Crystal & Functional & G_Hill [GPa] & Hill Young's modulus E_H [GPa] & C11 [GPa] & C12 [GPa] & C13 [GPa] & lab value \\
\hline
A-type Y₂O₃ & DFT-PBE & 42.87 & 116.7 & 242.3 & 137.6 & 92.11 & Y2O3 (Ia-3): shear modulus = 67 GPa, Young's modulus = 173 GPa \\